[HSE06] Pb2CdBeS4 (No. 156), on the lattice of Pb2CdBeSe4: mean distance to the nearest neighbour = 2.531 Å, mean distance from the S site to its first shell of neighbours = 2.710 Å
[PET-MAD-S 1.6 (machine-learned potential)] perovskite KMgF3: volume = 12.6 Å³/atom; vs experimental value: volume 12.70 Å³/atom (diffraction)